First-principles data

## ZnAl2Se4 (P-42m), under uniaxial strain of +1.5% in the [110] direction
r2SCAN+rVV10 results
average volume per atom: 23.7 Å³/atom
experiment: unstrained ZnAl2Se4 (I-4): volume 23.58 Å³/atom (diffraction)

## NbO2F (Imma)
r²SCAN results
average volume per atom: 15.2 Å³/atom

## MnIn (P4/mmm)
DFT-LDA results
average volume per atom: 15.5 Å³/atom

## SnGe7Si4 (P1)
GFN1-xTB (tight binding) results
average volume per atom: 23.9 Å³/atom

## Ba2AuAs (R-3m)
r²SCAN results
average volume per atom: 37.9 Å³/atom

## NaGeSb (R3m)
GGA-PBEsol results
average volume per atom: 27.5 Å³/atom

## Y3Au2In (P4/mmm)
GGA-PBEsol results
average volume per atom: 23.5 Å³/atom

## W3VC4 (Cmm2)
r²SCAN results
average volume per atom: 10.1 Å³/atom

## KInO2 (P-3m1)
PBEsol+D3 results
average volume per atom: 14.5 Å³/atom

## Ta4Mo (R-3m)
EAM (force field) results
average volume per atom: 17.5 Å³/atom

## orthorhombic Cu2ZnSiS4, under uniaxial strain of +1.5% in the [001] direction
r²SCAN results
average volume per atom: 18.0 Å³/atom
experiment: unstrained Cu2ZnSiS4 (Pmn21): volume 18.26 Å³/atom (296 K, diffraction)

## Ti2MoIr (Fm-3m)
BEEF-vdW results
average volume per atom: 15.3 Å³/atom

## K2TlInCl8 (I-4)
GGA-PBEsol results
average volume per atom: 29.9 Å³/atom

## Sc6SbAs2Se3 (C2/m)
PET-OMat-S (machine-learned potential) results
average volume per atom: 21.4 Å³/atom

## NbRuSi (P-6m2), +2% equibiaxial strain in (10-10)
r2SCAN+rVV10 results
average volume per atom: 15.0 Å³/atom

## WSi3C4 (Amm2)
DFT-LDA results
average volume per atom: 11.0 Å³/atom

## Zn2Cd2SeS3 (P1)
OFR2 results
average volume per atom: 21.9 Å³/atom

## In4P2NSb (P3m1)
HSE results
average volume per atom: 25.0 Å³/atom

## MgHgZnSe3 (P3m1)
r2SCANh results
average volume per atom: 26.0 Å³/atom

## ZnHg3SeTe3 (R3m)
Stillinger-Weber (force field) results
average volume per atom: 30.8 Å³/atom

## YSe2 (P4/nmm)
r²SCAN results
average volume per atom: 22.9 Å³/atom

## InGaAsSb (Pmm2), under uniaxial strain of -1.5% in the [100] direction
MACE-MPA-0+D3(BJ) (machine-learned potential) results
average volume per atom: 28.4 Å³/atom

## CaAg2InS4 (I-42m)
PET-MAD-S 1.6 (machine-learned potential) results
average volume per atom: 22.2 Å³/atom

## L12 VRh3, under uniaxial strain of +2.4% in the [001] direction
MS1 results
average volume per atom: 13.5 Å³/atom
experiment: unstrained VRh3 (Pm-3m): volume 13.66 Å³/atom (diffraction)